| Crystal | Space group | System | Theory | Result | lab value |
|---|---|---|---|---|---|
| ZrTi2S3Se3 | P3m1 | on the lattice of ZrSn2S3Se3 | PBEsol+DMFT | largest lasting moment of a d shell in the paramagnet 0.035 μB; largest instantaneous moment of a d shell 1.433 μB | - |
| InPtCu2 | #139 | - | PET-MAD-S 1.6 (machine-learned potential) | elastic constant C44 71.96 GPa; Poisson's ratio (Hill average) 0.332; longitudinal speed of sound in a polycrystal 4.152 km/s; transverse speed of sound in a polycrystal 2.083 km/s; elastic Debye temperature 284.5 K | - |
| Y2Pd4SnSi3 | Amm2 | - | PET-OMat-S (machine-learned potential) | lowest optical phonon at the zone centre (negative if imaginary) 67.75 cm⁻¹ | - |
| Rh2CuSn | Fm-3m | on the lattice of Rh2CuGe | WC | density of states within about 0.2 eV of the Fermi level 0.350 states/eV per atom; mean Fermi velocity 5.652 10⁵ m/s | - |
| MnSr2O3 | #71 | - | PBEsol+U+SOC | calculated band gap 0.00 eV | - |
| wurtzite cadmium selenide | #186 | pressure: 0.5 GPa | PET-MAD-S 1.6 (machine-learned potential) | volume 28.5 Å³/atom | CdSe (P63mc) at ambient pressure: volume = 28.05 Å³/atom (diffraction) |
| SnGe3C4 | Amm2 | - | SOGGA11 | volume 13.5 Å³/atom | - |
| LaNiZn4 | P-6m2 | - | HSE06 | calculated band gap 0.00 eV | - |
| AuRbC2 | #123 | - | PET-OMat-S (machine-learned potential) | energy of formation 0.10 eV/atom | - |
| Sr2H4SeS3 | #8 | -3% [001] uniaxial strain | PBE0 | calculated smallest direct gap 5.215 eV | - |
| CuNiLaSi2 | #119 | - | BLYP | density of states within about 0.2 eV of the Fermi level 0.472 states/eV per atom | - |
| CaPbCl4 | P4/mmm | - | SevenNet-0 (machine-learned potential) | volume 27.5 Å³/atom | - |